{"compound": "TiMoSi (titanium molybdenum silicide)", "space_group": "No. 156", "method": "PET-OMat-S (machine-learned potential)", "G_VRH [GPa]": 29.21, "Young's modulus (Voigt–Reuss–Hill average) [GPa]": 81.83, "single-crystal elastic constant C11 [GPa]": 177.3, "single-crystal elastic constant C12 [GPa]": 97.69, "single-crystal elastic constant C13 [GPa]": 122.5, "single-crystal elastic constant C33 [GPa]": 219.0}
{"compound": "zinc-blende beryllium sulphide", "method": "PET-OMAD-S (machine-learned potential)", "G_VRH [GPa]": 62.59, "Young's modulus (Voigt–Reuss–Hill average) [GPa]": 153.2, "single-crystal elastic constant C11 [GPa]": 151.3, "single-crystal elastic constant C12 [GPa]": 63.28, "single-crystal elastic constant C44 [GPa]": 79.21, "maximum zone-centre vibrational frequency of the computational cell [cm⁻¹]": 645.3}
{"compound": "rock-salt silver(I) chloride", "method": "LDA", "G_VRH [GPa]": 8.79, "Young's modulus (Voigt–Reuss–Hill average) [GPa]": 25.30, "single-crystal elastic constant C11 [GPa]": 98.40, "single-crystal elastic constant C12 [GPa]": 55.34, "single-crystal elastic constant C44 [GPa]": 4.33, "maximum zone-centre vibrational frequency of the computational cell [cm⁻¹]": 208.9, "experiment": "shear modulus = 7.1 GPa, Young's modulus = 20 GPa, C11 = 59.85 GPa (NaCl type, single crystal, 300 K), C12 = 36.2 GPa (single crystal, 293 K, ultrasonic), C44 = 6.2 GPa (295 K)"}
{"compound": "antifluorite Li2S", "space_group": "Fm-3m", "system": "-1.5% biaxial strain in the (110) plane", "method": "PBEsol", "G_VRH [GPa]": 34.94, "Young's modulus (Voigt–Reuss–Hill average) [GPa]": 83.78, "E_strained − E_unstrained [meV atom⁻¹]": 2.359, "average in-plane stress (tensile positive) [GPa]": -1.568, "Poisson's ratio (Hill)": 0.199}
{"compound": "SiGe", "space_group": "No. 187", "method": "PBEsol", "G_VRH [GPa]": 56.19, "Young's modulus (Voigt–Reuss–Hill average) [GPa]": 137.1, "single-crystal elastic constant C11 [GPa]": 167.7, "single-crystal elastic constant C12 [GPa]": 45.79, "single-crystal elastic constant C13 [GPa]": 29.48}
{"compound": "rock-salt BaTe", "space_group": "Fm-3m", "method": "PBEsol", "G_VRH [GPa]": 17.87, "Young's modulus (Voigt–Reuss–Hill average) [GPa]": 45.25, "single-crystal elastic constant C11 [GPa]": 78.72, "single-crystal elastic constant C12 [GPa]": 8.99, "single-crystal elastic constant C44 [GPa]": 11.03}
{"compound": "CsK3Cl4", "space_group": "Pm-3m", "method": "PET-OMAD-S (machine-learned potential)", "G_VRH [GPa]": 8.67, "Young's modulus (Voigt–Reuss–Hill average) [GPa]": 22.35, "maximum zone-centre vibrational frequency of the computational cell [cm⁻¹]": 167.4, "ΔE_mix vs. Fm-3m KCl and Fm-3m CsCl [meV atom⁻¹]": 32.57, "Poisson's ratio (Hill)": 0.289, "longitudinal wave velocity of the polycrystalline aggregate [km/s]": 3.487}
{"compound": "hcp Y", "space_group": "P63/mmc", "system": "at 2 GPa", "method": "PET-OMAD-S (machine-learned potential)", "G_VRH [GPa]": 21.83, "Young's modulus (Voigt–Reuss–Hill average) [GPa]": 55.60, "single-crystal elastic constant C11 [GPa]": 68.76, "single-crystal elastic constant C12 [GPa]": 23.71, "single-crystal elastic constant C13 [GPa]": 28.17, "single-crystal elastic constant C33 [GPa]": 71.41, "experiment": "Y (P63/mmc) at ambient pressure: shear modulus = 26.18 GPa (298 K, average of experimental values), C13 = 21 GPa, C33 = 76.9 GPa (295 K, measured values compiled by Hearmon); Y (hcp, P63/mmc) at ambient pressure: Young's modulus = 63.5 GPa (298 K), C11 = 77.9 GPa (single crystal, 300 K); Y (hexagonal, P63/mmc) at ambient pressure: C12 = 29.3 GPa (single crystal, 75 K)"}
{"compound": "RuZr3N4", "space_group": "I4/mmm", "method": "MACE-MPA-0 (machine-learned potential)", "G_VRH [GPa]": 94.76, "Young's modulus (Voigt–Reuss–Hill average) [GPa]": 249.5, "single-crystal elastic constant C11 [GPa]": 376.1, "single-crystal elastic constant C12 [GPa]": 150.4, "single-crystal elastic constant C13 [GPa]": 149.4, "single-crystal elastic constant C33 [GPa]": 389.7}
{"compound": "Zr2TaHfN4", "space_group": "P-6m2", "method": "MACE-MPA-0 (machine-learned potential)", "G_VRH [GPa]": 149.5, "Young's modulus (Voigt–Reuss–Hill average) [GPa]": 380.1, "single-crystal elastic constant C11 [GPa]": 494.0, "single-crystal elastic constant C12 [GPa]": 164.3, "single-crystal elastic constant C13 [GPa]": 166.7, "single-crystal elastic constant C33 [GPa]": 506.7}
{"compound": "intermetallic TiIrAl2", "space_group": "No. 119", "method": "SevenNet-0 (machine-learned potential)", "G_VRH [GPa]": 14.72, "Young's modulus (Voigt–Reuss–Hill average) [GPa]": 42.93, "single-crystal elastic constant C11 [GPa]": 193.1, "single-crystal elastic constant C12 [GPa]": 186.6, "single-crystal elastic constant C13 [GPa]": 150.4, "single-crystal elastic constant C33 [GPa]": 189.9}
{"compound": "KLaO2 (potassium lanthanum oxide)", "space_group": "No. 166", "method": "PBEsol", "G_VRH [GPa]": 38.21, "Young's modulus (Voigt–Reuss–Hill average) [GPa]": 97.27, "single-crystal elastic constant C11 [GPa]": 166.2, "single-crystal elastic constant C12 [GPa]": 59.27, "single-crystal elastic constant C13 [GPa]": 32.68}
{"compound": "boron nitride", "space_group": "No. 216", "method": "PBEsol", "G_VRH [GPa]": 388.2, "Young's modulus (Voigt–Reuss–Hill average) [GPa]": 872.1, "single-crystal elastic constant C11 [GPa]": 792.2, "single-crystal elastic constant C12 [GPa]": 182.3, "single-crystal elastic constant C44 [GPa]": 456.3, "experiment": "shear modulus = 409 GPa (cubic, isotropic average), Young's modulus = 850 GPa (cubic, ceramic, 298 K), C11 = 820 GPa (cubic, 298 K), C12 = 190 GPa (cubic, 298 K), C44 = 480 GPa"}
{"compound": "K2CdCl4", "space_group": "I4/mmm", "method": "PET-OMat-S (machine-learned potential)", "G_VRH [GPa]": 7.64, "Young's modulus (Voigt–Reuss–Hill average) [GPa]": 20.34, "single-crystal elastic constant C11 [GPa]": 37.11, "single-crystal elastic constant C12 [GPa]": 7.57, "single-crystal elastic constant C13 [GPa]": 13.92, "single-crystal elastic constant C33 [GPa]": 36.34}
{"compound": "Ti3InN", "space_group": "Pm-3m", "method": "PBEsol", "G_VRH [GPa]": 33.88, "Young's modulus (Voigt–Reuss–Hill average) [GPa]": 95.21, "single-crystal elastic constant C11 [GPa]": 192.4, "single-crystal elastic constant C12 [GPa]": 154.1, "single-crystal elastic constant C44 [GPa]": 49.67, "Poisson's ratio (Hill)": 0.405}
{"compound": "YGaN2 (yttrium gallium nitride)", "space_group": "No. 115", "method": "PET-MAD-S 1.6 (machine-learned potential)", "G_VRH [GPa]": 42.76, "Young's modulus (Voigt–Reuss–Hill average) [GPa]": 116.4, "single-crystal elastic constant C11 [GPa]": 237.0, "single-crystal elastic constant C12 [GPa]": 69.45, "single-crystal elastic constant C13 [GPa]": 123.2, "single-crystal elastic constant C33 [GPa]": 158.1}
{"compound": "B2 NiBe", "method": "PBEsol", "G_VRH [GPa]": 100.0, "Young's modulus (Voigt–Reuss–Hill average) [GPa]": 256.7, "single-crystal elastic constant C11 [GPa]": 270.6, "single-crystal elastic constant C12 [GPa]": 160.7, "single-crystal elastic constant C44 [GPa]": 149.3, "Poisson's ratio (Hill)": 0.283, "experiment": "Young's modulus = 186 GPa (B2)"}
{"compound": "Sc3TiN4 (scandium titanium nitride)", "space_group": "No. 221", "method": "PET-OMAD-S (machine-learned potential)", "G_VRH [GPa]": 185.7, "Young's modulus (Voigt–Reuss–Hill average) [GPa]": 440.7, "maximum zone-centre vibrational frequency of the computational cell [cm⁻¹]": 585.9, "ΔE_mix vs. Fm-3m TiN and Fm-3m ScN [meV atom⁻¹]": 17.50, "Poisson's ratio (Hill)": 0.186, "longitudinal wave velocity of the polycrystalline aggregate [km/s]": 10.14}
{"compound": "intermetallic W3Nb2", "space_group": "No. 166", "method": "SevenNet-l3i5 (machine-learned potential)", "G_VRH [GPa]": 56.71, "Young's modulus (Voigt–Reuss–Hill average) [GPa]": 158.1, "single-crystal elastic constant C11 [GPa]": 317.8, "single-crystal elastic constant C12 [GPa]": 207.7, "single-crystal elastic constant C13 [GPa]": 212.1, "single-crystal elastic constant C33 [GPa]": 326.1}
{"compound": "AlGa2PN2", "space_group": "No. 119", "method": "PBEsol", "G_VRH [GPa]": 77.50, "Young's modulus (Voigt–Reuss–Hill average) [GPa]": 196.9, "single-crystal elastic constant C11 [GPa]": 277.9, "single-crystal elastic constant C12 [GPa]": 56.28, "single-crystal elastic constant C13 [GPa]": 112.3, "single-crystal elastic constant C33 [GPa]": 176.8}
{"compound": "intermetallic TaPt2Al", "space_group": "No. 123", "method": "MACE-MPA-0 (machine-learned potential)", "G_VRH [GPa]": 83.30, "Young's modulus (Voigt–Reuss–Hill average) [GPa]": 222.8, "single-crystal elastic constant C11 [GPa]": 296.8, "single-crystal elastic constant C12 [GPa]": 177.6, "single-crystal elastic constant C13 [GPa]": 196.6, "single-crystal elastic constant C33 [GPa]": 329.2}
{"compound": "ScGaN2 (scandium gallium nitride)", "space_group": "No. 156", "system": "-1.5% biaxial strain in the (0001) plane", "method": "PBEsol", "G_VRH [GPa]": 57.62, "Young's modulus (Voigt–Reuss–Hill average) [GPa]": 155.2, "single-crystal elastic constant C11 [GPa]": 272.8, "single-crystal elastic constant C12 [GPa]": 129.1, "single-crystal elastic constant C13 [GPa]": 123.4}
{"compound": "PbF2", "space_group": "Fm-3m", "system": "at 5 GPa", "method": "PBEsol", "G_VRH [GPa]": 24.12, "Young's modulus (Voigt–Reuss–Hill average) [GPa]": 66.97, "single-crystal elastic constant C11 [GPa]": 133.9, "single-crystal elastic constant C12 [GPa]": 82.81, "single-crystal elastic constant C44 [GPa]": 23.20, "experiment": "PbF2 (cubic, Fm-3m) at ambient pressure: C44 = 24.54 GPa (single crystal, 300 K); PbF2 (fluorite, Fm-3m) at ambient pressure: shear modulus = 22.43 GPa (298 K, Hill average of single-crystal elastic constants, resonance), C11 = 88.8 GPa (single crystal), C12 = 47.2 GPa (single crystal); PbF2 (β, Fm-3m) at ambient pressure: Young's modulus = 60.6 GPa"}
{"compound": "BaSr3F8 (barium strontium fluoride)", "space_group": "No. 221", "method": "PET-OMAD-S (machine-learned potential)", "G_VRH [GPa]": 30.90, "Young's modulus (Voigt–Reuss–Hill average) [GPa]": 80.31, "maximum zone-centre vibrational frequency of the computational cell [cm⁻¹]": 349.3, "ΔE_mix vs. Fm-3m SrF2 and Fm-3m BaF2 [meV atom⁻¹]": 12.67, "Poisson's ratio (Hill)": 0.299, "longitudinal wave velocity of the polycrystalline aggregate [km/s]": 4.868}
{"compound": "Sc2GaN3 (scandium gallium nitride)", "space_group": "No. 139", "method": "PBEsol", "G_VRH [GPa]": 145.6, "Young's modulus (Voigt–Reuss–Hill average) [GPa]": 354.9, "single-crystal elastic constant C11 [GPa]": 420.9, "single-crystal elastic constant C12 [GPa]": 68.35, "single-crystal elastic constant C13 [GPa]": 136.9}
{"compound": "intermetallic W3Mo", "space_group": "No. 123", "method": "CHGNet 0.3.0 (machine-learned potential)", "G_VRH [GPa]": 57.66, "Young's modulus (Voigt–Reuss–Hill average) [GPa]": 162.9, "single-crystal elastic constant C11 [GPa]": 393.7, "single-crystal elastic constant C12 [GPa]": 262.8, "single-crystal elastic constant C13 [GPa]": 277.1, "single-crystal elastic constant C33 [GPa]": 365.3}
{"compound": "chalcopyrite-ordered InGaAs2", "method": "PBEsol", "G_VRH [GPa]": 33.18, "Young's modulus (Voigt–Reuss–Hill average) [GPa]": 84.50, "single-crystal elastic constant C11 [GPa]": 92.76, "single-crystal elastic constant C12 [GPa]": 47.12, "single-crystal elastic constant C13 [GPa]": 47.32, "single-crystal elastic constant C33 [GPa]": 90.41}
{"compound": "beta1-NiZn", "space_group": "P4/mmm", "method": "PET-OMAD-S (machine-learned potential)", "G_VRH [GPa]": 74.57, "Young's modulus (Voigt–Reuss–Hill average) [GPa]": 193.8, "single-crystal elastic constant C11 [GPa]": 252.7, "single-crystal elastic constant C12 [GPa]": 95.47, "single-crystal elastic constant C13 [GPa]": 137.9, "single-crystal elastic constant C33 [GPa]": 199.4}
{"compound": "GaBPSb", "space_group": "No. 156", "system": "+1.5% biaxial strain in the (0001) plane", "method": "PBEsol", "G_VRH [GPa]": 63.21, "Young's modulus (Voigt–Reuss–Hill average) [GPa]": 150.7, "single-crystal elastic constant C11 [GPa]": 174.8, "single-crystal elastic constant C12 [GPa]": 37.75, "single-crystal elastic constant C13 [GPa]": 21.47}
{"compound": "ScInN2", "space_group": "P4/mmm", "method": "r²SCAN", "G_VRH [GPa]": 126.5, "Young's modulus (Voigt–Reuss–Hill average) [GPa]": 312.8, "single-crystal elastic constant C11 [GPa]": 395.8, "single-crystal elastic constant C12 [GPa]": 75.77, "single-crystal elastic constant C13 [GPa]": 130.6}
{"compound": "marcasite-type iron diphosphide", "space_group": "No. 58", "method": "PET-OMAD-S (machine-learned potential)", "G_VRH [GPa]": 137.9, "Young's modulus (Voigt–Reuss–Hill average) [GPa]": 330.8, "Poisson's ratio (Hill)": 0.199, "longitudinal wave velocity of the polycrystalline aggregate [km/s]": 8.326, "polycrystalline transverse sound velocity [km/s]": 5.101, "Debye temperature derived from elastic moduli [K]": 726.3}
{"compound": "lead(II) telluride", "space_group": "No. 225", "system": "on the lattice of BaTe", "method": "LDA", "G_VRH [GPa]": 16.75, "Young's modulus (Voigt–Reuss–Hill average) [GPa]": 35.99, "single-crystal elastic constant C11 [GPa]": 40.85, "single-crystal elastic constant C12 [GPa]": 0.70, "single-crystal elastic constant C44 [GPa]": 14.84, "experiment": "unstrained PbTe (cubic, Fm-3m): Young's modulus = 56 GPa (polycrystal, 293 K); unstrained PbTe (rock salt, Fm-3m): shear modulus = 21.1 GPa (ultrasonic sound velocity)"}